1. distorted infinite-layer CaFeO2: r²SCAN+U incompressibility 113 GPa
2. potassium neodymium palladium oxide KNdPdO3 [C2/m, No. 12], neutral O monovacancy, O-rich limit: r2SCAN defect formation energy 2.97 eV
3. Rb4SeBr2 [I41/amd, No. 141]: r²SCAN+rVV10 density ρ 3.33 g cm⁻³, E_hull (compound itself excluded from the hull) 42 meV atom⁻¹, E_coh 2.92 eV atom⁻¹
4. RuIr8As23 [Pm], (100) surface: r2SCAN (remark: may be polar) surface formation energy 1.17 J m-2
5. CuNbO3F [P-1, No. 2]: r2SCAN cell volume per atom 12.5 Å³ per atom; vs measured: volume 12.44 Å³/atom (diffraction)
6. rubidium lithium terbium chloride Rb2LiTbCl6 [Fm-3m, No. 225]: r²SCAN+rVV10 heat of formation -2.48 eV atom⁻¹
7. lanthanum titanium nitride LaTi2N2 [Immm, No. 71]: r2SCAN cell volume per atom 15.3 Å³ per atom
8. strontium gallium oxide Sr3Ga2O6 [P21, No. 4]: r2SCAN density ρ 4.31 g cm⁻³, E_hull (compound itself excluded from the hull) 95 meV atom⁻¹, E_coh 5.10 eV atom⁻¹